Calculated properties

crystal & space group & case & theory & remark & result & expt. \\
\hline
Zr$_2$N$_2$O & I4/mmm & - & MACE-MPA-0 (machine-learned potential) & - & G$_H$ 19.57 GPa; polycrystalline Young's modulus (Hill) 55.91 GPa; Poisson's ratio ν$_H$ in the Hill approximation 0.429; speed of sound (longitudinal, polycrystalline) 6.177 km s⁻¹; isotropic aggregate V$_S$ 2.180 km s⁻¹; Debye temperature Θ$_D$ from the average sound velocity 280.1 K & - \\
GaAl2PAs2 & I-4m2 & +1% biaxial strain in the (001) plane & r2SCAN meta-GGA & without LO-TO splitting & highest Γ-point phonon frequency 415 cm^-1 & - \\
β-molybdenum digermanide & - & under biaxial strain of +1% in the (001) plane & r2SCAN meta-GGA & - & V/N 15.2 Å3/atom & unstrained MoGe2 (Pnma): volume = 15.65 Å³/atom (diffraction) \\
Ta$_4$MnS$_8$ & P6$_3$/mmc & under biaxial strain of +1.2% in the (0001) plane & GGA-PBE & - & V/N 18.9 Å3/atom & - \\
NiRu & P4/mmm & - & GGA-PBE & - & lowest zone-center optical phonon frequency (negative if imaginary) 178.1 cm^-1 & - \\
Ti$_2$IrPdSi$_4$ & Pm & under biaxial strain of +3% in the (001) plane & LAK & - & calculated band-gap energy 0.00 eV & - \\
HfTa$_2$NbO$_8$ & Imm2 & uniaxial [010] strain of -2% & GGA-PBEsol & - & DOS near E$_F$ (about ±0.4 eV) 0.383 states/eV per atom; energy difference ΔE with respect to the unstrained lattice 5.629 meV per atom; uniaxial stress σ (positive in tension) -7.516 GPa & - \\
EuZrS$_2$F$_2$ & P4mm & - & GGA-PBEsol & - & formation enthalpy -2.65 eV/atom & - \\
KSn₂AsBr₂ & P6̄m2 & - & GGA-PBEsol & - & length of lattice vector a 4.153 Å; c-axis lattice parameter 12.00 Å; ρ 4.735 g/cm³; mean nearest-neighbour distance 3.062 Å & - \\
TiV$_3$O$_8$ & C2/m & applied [100]–[010] shear of +2.25% & DFT-LDA & - & DOS near E$_F$ (about ±0.4 eV) 0.566 states/eV per atom; degree of spin polarisation around E$_F$ 56.46 %; maximum spin magnetic moment on a single atom 0.871 μB & - \\
TiSi$_2$O$_6$ & C222 & applied [001]–[100] shear of +4.5% & PET-OMat-S (machine-learned potential) & - & energy difference ΔE with respect to the unstrained lattice 2.239 meV per atom; shear stress component 1.160 GPa & - \\
V$_3$S$_4$Se$_2$ & P$\bar{3}$m1 & uniaxial [11$\bar{2}$0] strain of +1.5% & LDA (VWN) & doubtful & net spin moment 0.00 μ_B/atom & - \\
BaAl$_2$ZrSe$_6$ & I$\bar{4}$2m & - & SevenNet-l3i5 (machine-learned potential) & - & lowest zone-center optical phonon frequency (negative if imaginary) -152.4 cm^-1 & - \\
CrMnB8 & C2/m & - & PW91 & doubtful: it includes the strain energy of another functional's geometry & formation enthalpy -0.28 eV/atom & - \\
Zn$_2$SSe & P$\bar{4}$m2 & uniaxial [100] strain of -0.5% & SevenNet-l3i5 (machine-learned potential) & - & lowest zone-center optical phonon frequency (negative if imaginary) 78.11 cm^-1 & - \\
PNiSe$_3$ & C2/m & P = 4.5 GPa & rVV10 & - & V/N 19.6 Å3/atom & - \\
InGa$_2$AlS$_6$ & R3 & - & revPBE+D3(BJ) & - & hole effective mass m$_h$* harmonically averaged over directions 0.637 m_e & - \\
KCo4In2 & I4/mcm & - & GGA-PBE & - & net spin moment 0.74 μ_B/atom & - \\
Sr$_4$CuCoN$_4$ & C2/m & under biaxial strain of +0.5% in the (001) plane & GGA-PBEsol & doubtful: the gap is so narrow that the bands may be crossed or inverted & calculated band-gap energy 0.09 eV & - \\
L10 CoPt & P4/mmm & spins ferromagnetic & AM05 & - & DOS near E$_F$ (about ±0.4 eV) 1.132 states/eV per atom; degree of spin polarisation around E$_F$ -58.92 %; maximum spin magnetic moment on a single atom 1.923 μB & CoPt (P4/mmm): ordered moment = 1.7 μB (for Co, on a powder) \\
manganese monoselenide & Fm$\bar{3}$m & in the MnS lattice & GGA-PBE & - & mean nearest-neighbour distance 2.554 Å; mean bond length between the Se site and its 6 nearest neighbours 2.554 Å & - \\
GaAlN$_2$ & Pmn2$_1$ & - & GGA-PBE & doubtful: it includes the strain energy of another functional's geometry & energy relative to the ordered Pm structure 3.664 meV per atom & - \\
MnBi$_2$S$_4$ & - & two-dimensional crystal & AM05 & - & electron affinity χ 4.51 eV & - \\
CdHgS2 & P-4m2 & - & r2SCAN meta-GGA & without LO-TO splitting & highest Γ-point phonon frequency 279 cm^-1 & - \\